ScInZr<sub>2</sub>N<sub>4</sub> (space group Cmmm, No. 65) by GGA-PBEsol => lowest zone-center optical phonon frequency (negative if imaginary) 130.3 cm-1, λ<sub>ep</sub> 0.514, electron mean free path λ (300 K) 6.414 nm
BaSrCa<sub>2</sub>O<sub>2</sub>Se<sub>2</sub> (space group P3m1, No. 156) by r2SCAN meta-GGA => lowest zone-center optical phonon frequency (negative if imaginary) 52.49 cm-1
Mo<sub>2</sub>WB<sub>6</sub> (space group R-3m, No. 166) by GGA-PBEsol => lowest zone-center optical phonon frequency (negative if imaginary) 113.0 cm-1
Ba<sub>2</sub>Sr<sub>2</sub>Zn<sub>4</sub>Si<sub>3</sub>Ge (space group I4mm, No. 107) by PET-OMAD-S (machine-learned potential) => lowest zone-center optical phonon frequency (negative if imaginary) 58.67 cm-1
irarsite (IrAsS) (space group P2<sub>1</sub>3, No. 198) by GGA-PBEsol => lowest zone-center optical phonon frequency (negative if imaginary) 127.7 cm-1, one-third of the trace of the high-frequency dielectric tensor 15.50, n<sub>∞</sub> (orientational average) 3.937, refractive index difference n<sub>e</sub> − n<sub>o</sub> 0.000
wurtzite BP (space group P63mc), +2% uniaxial strain along [11-20] by GGA-PBEsol => lowest zone-center optical phonon frequency (negative if imaginary) 207.6 cm-1, mean phonon thermal conductivity κ<sub>ph</sub> at a temperature of 300 K 382.4 W m⁻¹ K⁻¹, κ<sub>ph</sub>(300 K) perpendicular to the c axis 401.9 W m⁻¹ K⁻¹, phonon thermal conductivity along the c-axis at 300 K 343.4 W m⁻¹ K⁻¹, direction-averaged lattice contribution to the thermal conductivity at 300 K with every element isotopically pure 413.7 W m⁻¹ K⁻¹ [expt.: unstrained BP (F-43m): thermal conductivity = 490 W/(m K) (295 K, time-domain thermoreflectance), thermal conductivity = 350 W/(m K) (300 K); unstrained BP (cubic, F-43m): thermal conductivity = 500 W/(m K) (298 K)]
Ti<sub>2</sub>TaSn (space group Cmcm, No. 63) by GGA-PBEsol => lowest zone-center optical phonon frequency (negative if imaginary) 95.14 cm-1, λ<sub>ep</sub> 0.483, electron mean free path λ (300 K) 2.671 nm
bromellite (BeO), +2% uniaxial strain along [1-100] by SG4 => lowest zone-center optical phonon frequency (negative if imaginary) 320.9 cm-1, one-third of the trace of the high-frequency dielectric tensor 3.143, n<sub>∞</sub> (orientational average) 1.773 [expt.: unstrained BeO (P63mc): refractive index = 1.724 (at 589 nm); unstrained BeO (wurtzite, P63mc): electronic permittivity = 2.95]
RuIr7 (space group Fm-3m) by GGA-PBEsol => lowest zone-center optical phonon frequency (negative if imaginary) 111.1 cm-1
Ti<sub>2</sub>NbMo<sub>5</sub> (space group C2/m, No. 12) by MACE-MPA-0 (machine-learned potential) => lowest zone-center optical phonon frequency (negative if imaginary) 161.7 cm-1
Cd<sub>5</sub>HgS<sub>6</sub> (space group P31m, No. 157) by r2SCAN meta-GGA => lowest zone-center optical phonon frequency (negative if imaginary) 35.57 cm-1, mean phonon thermal conductivity κ<sub>ph</sub> at a temperature of 300 K 3.419 W m⁻¹ K⁻¹, phonon thermal conductivity along the c-axis at 300 K 3.826 W m⁻¹ K⁻¹
Lu4S (space group R-3m) by MACE-MPA-0 (machine-learned potential) => lowest zone-center optical phonon frequency (negative if imaginary) 29.61 cm-1
2H-SiC (space group P6<sub>3</sub>mc, No. 186), +3.6% shear strain between [11-20] and [1-100] by GGA-PBEsol => lowest zone-center optical phonon frequency (negative if imaginary) 250.4 cm-1
MoP2 (space group Cmc21), +1% biaxial strain in the (100) plane by PET-MAD-S 1.6 (machine-learned potential) => lowest zone-center optical phonon frequency (negative if imaginary) 195.6 cm-1
WCu<sub>3</sub> (space group Pm-3m, No. 221), on the lattice of WRu3 by r2SCAN meta-GGA => lowest zone-center optical phonon frequency (negative if imaginary) 92.89 cm-1
CsCl-type CoAl, +3% shear strain between [001] and [110] by AM05 => lowest zone-center optical phonon frequency (negative if imaginary) 325.2 cm-1